First-principles data

We ran r2SCAN meta-GGA on Cd4HgO5 [I4/m] and found that its density of states within about 0.2 eV of the Fermi level is 0.129 states/eV per atom. When BaCu2Se2 [P-3m1] is calculated with evGW0@PBEsol, the theoretical smallest direct gap is 1.165 eV. When BaCu2Se2 (Pnma) is measured, the band gap is 1.63 eV (diffuse reflectance). When HfZrGe2O8 [Cm] is calculated with GGA-PBEsol, the static dielectric constant is 12.7. When W7Ir [C2/m] is calculated with GGA-PBEsol, the phonon-limited resistivity at 300 K is 29.8 μΩ cm. When AlSe [P63/mmc] is calculated with HSE12s (remark: doubtful: it includes the strain energy of another functional's geometry), the energy relative to the R3m structure is 488.8 meV/atom. We ran HSE06 hybrid DFT on ScVB4 [P6/mmm] and found that its density of states within about 0.2 eV of the Fermi level is 0.155 states/eV per atom. When SnGeO3 [R3] is calculated with DFT-LDA, the volume is 14.4 Å³ per atom. When Hg3SSe2 [I-4m2] is calculated with DFT-LDA, the shear modulus (Hill average) is 14.99 GPa, the Young's modulus (Hill average) is 41.51 GPa, the elastic constant C11 is 86.67 GPa, the elastic constant C12 is 38.64 GPa, the elastic constant C13 is 54.20 GPa and the elastic constant C33 is 69.45 GPa.